Simulation summary

Crystal; Symmetry; System; Method; Remark; Result; expt.
tetragonal CdHg2ZnTe4; P-4m2; -; MGGAC; -; calculated minimum direct energy gap 1.271 eV; -
monoclinic BaSrNH; Cm; +2% biaxial strain in the (010) plane, other dimensions held; HSE06@PBE; -; calculated minimum direct energy gap 2.858 eV; -
tetragonal CaSnNb2O8; I-4m2; -; HSE06; -; "calculated minimum direct energy gap 3.744 eV; median optical excitation energy 9.514 eV"; -
tetragonal HfZrTiO6; I4mm; -; MS-B86bl; -; calculated minimum direct energy gap 1.929 eV; -
tetragonal CsRbPdH4; I-4m2; -; B1WC; -; calculated minimum direct energy gap 3.882 eV; -
monoclinic InSe; C2/m; -1.5% biaxial strain in the (100) plane; LDA; doubtful: the k-points may have missed a band edge, or a crossing of bands; calculated minimum direct energy gap 1.295 eV; unstrained InSe (layered): smallest direct gap = 1.42 eV (optical)
orthorhombic Sc2Te3; Fddd; -; HSE06; -; calculated minimum direct energy gap 0.683 eV; -
monoclinic YTaN2O; P21/c; -; HSE06; -; calculated minimum direct energy gap 3.003 eV; YTaN2O (alloy, Pnma): band gap = 2.1 eV (diffuse reflectance)
orthorhombic Y3NbO7; Cmcm; -; PBE0; -; calculated minimum direct energy gap 5.325 eV; -
YGa3N4; Pmm2; -; r²SCAN; -; calculated minimum direct energy gap 2.093 eV; -
triclinic C7H6ClN3O4S2; P1; +1.5% biaxial strain in the (001) plane; HSE06+D3; -; calculated minimum direct energy gap 4.614 eV; -
tetragonal SiGe; P-4m2; +0.5% biaxial strain in the (100) plane; GFN1-xTB (tight binding); doubtful: the gap is so narrow that the bands may be crossed or inverted; calculated minimum direct energy gap 0.133 eV; -
tetragonal LuBiO4; I41/a; -; DSH+SOC; -; calculated minimum direct energy gap 3.406 eV; -
Cd2Al2Se3Te2; P-3m1; +3% biaxial strain in the (0001) plane, other dimensions held; HSE06+D3; -; "calculated minimum direct energy gap 1.933 eV; strain energy per atom 14.58 meV per atom; average in-plane stress (tensile positive) 2.845 GPa"; -
monoclinic C5H8Te3; C2/c; -; HSE06+D3; -; "calculated minimum direct energy gap 1.654 eV; hole effective mass (harmonic mean over directions) 1.543 m_0"; -
fluorite-type SiO2; -; -; HSE06; -; "calculated minimum direct energy gap 3.608 eV; energy difference ΔE with respect to the Pa-3 phase 807.0 meV per atom"; SiO2 (P42/mnm): optical gap = 8.75 eV (single crystal, 290 K, optical absorption threshold)
tetragonal BaSr3Zr4O12; P-42m; +0.5% biaxial strain in the (001) plane; PBE0; -; calculated minimum direct energy gap 5.852 eV; -
rhombohedral Mg4Zn3O7; R-3m; -3% biaxial strain in the (0001) plane; mBJ; -; calculated minimum direct energy gap 4.411 eV; -
monoclinic SrBiO3; P21/c; +0.75% shear strain between [100] and [010]; HSE06; -; "calculated minimum direct energy gap 2.228 eV; strain energy per atom 0.181 meV per atom; stress in shear 0.495 GPa"; -
α-PbO; -; +1% uniaxial strain along [110]; HSE06; -; calculated minimum direct energy gap 3.297 eV; unstrained PbO (P4/nmm): smallest direct gap = 2.84 eV (300 K, optical absorption)
orthorhombic SnO; Pmn21; -; r²SCAN; -; calculated minimum direct energy gap 2.339 eV; SnO (P4/nmm): smallest direct gap = 2.27 eV
triclinic Sc2InGa2N5; P-1; -; SOGGA11-X; -; calculated minimum direct energy gap 4.756 eV; -
SrC2-II; C2/c; -; HSE06; -; calculated minimum direct energy gap 3.828 eV; -
trigonal PbMgZn2Te4; P3m1; -; HSE06; -; "calculated minimum direct energy gap 2.041 eV; median optical excitation energy 4.910 eV"; -
orthorhombic C4H5NO3; P212121; -; r2SCAN+rVV10; -; calculated minimum direct energy gap 4.616 eV; -
Sr2Ti2SnO8; C2/m; -; HSE06; -; calculated minimum direct energy gap 4.757 eV; -
hexagonal KSrCO3F; P-6m2; -; B3LYP; -; calculated minimum direct energy gap 6.198 eV; optical gap = 6.36 eV (single crystal, UV transmission cut-off wavelength)
monoclinic Ga2Al4P3As3; Pm; -1% biaxial strain in the (001) plane; HSE06@PBE; -; calculated minimum direct energy gap 1.979 eV; -
orthorhombic Sc2O3; Pbca; +3.6% biaxial strain in the (100) plane, other dimensions held; GW (G0W0 from r2SCAN); -; calculated minimum direct energy gap 6.255 eV; unstrained Sc2O3 (Ia-3): band gap = 6.0 eV (approximate)
Hg3ZnS2Te2; P3m1; -; HSE06; doubtful: the run may have ended in a false, metastable or unconverged electronic or spin state; calculated minimum direct energy gap 0.156 eV; -
rhombohedral Cd5Se4Te; R3m; -; PBEsol0; -; calculated minimum direct energy gap 1.433 eV; CdSe0.8Te0.2 (alloy, P63mc): band gap = 1.56 eV (film, optical absorption)
ZrS3; P21/m; -2.25% uniaxial strain along [001], other dimensions held; SCAN0; -; calculated minimum direct energy gap 3.009 eV; unstrained ZrS3 (ZrSe3 type, P21/m): smallest direct gap = 2.57 eV (single crystal, E perpendicular to b, optical absorption)